Simulation summary

Q: What does DFT-r2SCAN give for MnBe5Te6 in Cm?
A: The net magnetic moment is 0.4 μB/atom.

Task: estimate the DFT-PBEsol result for Rb substituting for Ba (site 3 of 3) in Ba4Ta2O9 in P63/m (1 in 8).
Answer: substitution energy 4.2 eV

Q: What does DFT-r2SCAN give for InGaF₆ in R-3?
A: The volume is 13 Å³/atom.

Task: estimate the PET-OMat-S (machine-learned potential) result for the (101) surface of TaNb4Si3 in I4/mcm (9.0 Å film).
Answer: surface energy 2.2 J/m2

Q: What does DFT-HSE06 give for the neutral point defect V_Zn (site 4 of 7) in CdZn₇S₆Se₂ in P3m1 (48-atom simulation cell)?
A: The calculated widest gap near the Fermi level is 2.072 eV and the calculated gap between filled and empty levels is 0.000 eV.

Task: estimate the DFT-HSE06 result for the (001) Ta₄Nb surface in I4/m (t_film = 6.6 Å).
Answer: work function 3.8 eV

Task: estimate the DFT-HSE06 result for the neutral point defect V_Ca in CaAuAs in P31m (27-atom simulation cell).
Answer: calculated gap between filled and empty levels 0.000 eV

Q: What does HISS give for the (11-20) FeCo₃ surface in R-3m (t_film = 4.9 Å)?
A: The calculated band gap is 0.0 eV.

Task: estimate the r2SCAN+D3(BJ) result for RhPCl2 in P3m1.
Answer: hole mass (harmonic mean over directions) 1.340 m_e

Task: estimate the DFT-PBEsol result for the (001) monoclinic lanthanum tantalate surface in P2₁/c (t_film = 7.6 Å).
Answer: electron affinity 1.7 eV

Q: What does DFT-r2SCAN give for the point defect Sc_Hf in Hf₃Zr₃CoSb₂ in P-62m (doped with 11.1% scandium)?
A: The lattice constant a is 7.744 Å, the lattice constant c is 3.620 Å, the mean distance from the doped site to its 2 nearest neighbours is 2.610 Å and the change in volume per atom is 0.149 %.

Q: What does DFT-r2SCAN give for the neutral point defect Sn_Nb (14-fold site) in Nb₄Sn₃ in I4/mmm (Nb-rich limit, 35-atom supercell)?
A: The formation energy is 2.3 eV.

Q: What does PBE0 give for Cd2Zn3Hg3S6Se2 in P1 (remark: doubtful: it includes the strain energy of another functional's geometry)?
A: The energy of mixing from CdZn3S3Se and CdHg3S3Se in the Cm structure is 1.513 meV/atom.

Q: What does vdW-DF2 give for N substituting for O (site 1 of 3) in Yb2Si2O7 in C2/m (7.14% N)?
A: The density of states within about 0.4 eV of the Fermi level is 0.234 states/eV per atom.

Q: What does DFT-r2SCAN give for the point defect I_Te in 1T-palladium ditelluride (doped with 5.56% iodine)?
A: The density of states within about 0.4 eV of the Fermi level is 0.471 states/eV per atom.

Task: estimate the DFT-r2SCAN result for TaRu₂Rh in P4/mmm.
Answer: lattice constant a 3.854 Å and lattice constant c 3.898 Å

Task: estimate the rVV10 result for Sn3GeS4Se4 in P222.
Answer: mean electron effective mass 0.45 m_e

Task: estimate the PBEsol+D3 result for the point defect Sn_As (site 3 of 4) in Ga₄Al₃As₄Sb₃ in P1 (substituted fraction x = 1/8) (remark: doubtful: it includes the strain energy of another functional's geometry).
Answer: substitution energy 1.3 eV

Task: estimate the BEEF-vdW result for the point defect P_S (next to 3 Ba, 1 Ca and 2 Sr) in Ba₂SrCaS₄ in P2/m (substituted fraction x = 1/16).
Answer: calculated widest gap near the Fermi level 1.363 eV and calculated gap between filled and empty levels 0.340 eV

Task: estimate the DFT-HSE06 result for the point defect C_P in Ni₅ZnP in P4/mmm (substituted fraction x = 1/4).
Answer: density of states within about 0.4 eV of the Fermi level 0.568 states/eV per atom

Task: estimate the DFT-HSE06 result for the point defect Si_B (site 3 of 5) in GaB₅P₆ in P1 (substituted fraction x = 1/10).
Answer: calculated widest gap near the Fermi level 0.260 eV and calculated gap between filled and empty levels 0.000 eV

Q: What does TM give for the neutral point defect V_Te (site 2 of 2) in TlAsTe₂ in R3m (vs. pure elements, 28 atoms/cell) (remark: doubtful: it includes the strain energy of another functional's geometry)?
A: The formation energy is 1.8 eV.

Q: What does DFT-HSE06 give for LaSmN2 in P4/mmm?
A: The net magnetic moment is 1.3 μB/atom.

Q: What does DFT-HSE06 give for the (001) scheelite-type scandium vanadate surface in I4₁/a (t_film = 13.2 Å)?
A: The calculated band gap is 4.1 eV.
As measured, bulk ScVO4 (I41/amd) has an optical gap of 3.49 eV (77 K, lowest band of the luminescence excitation spectrum).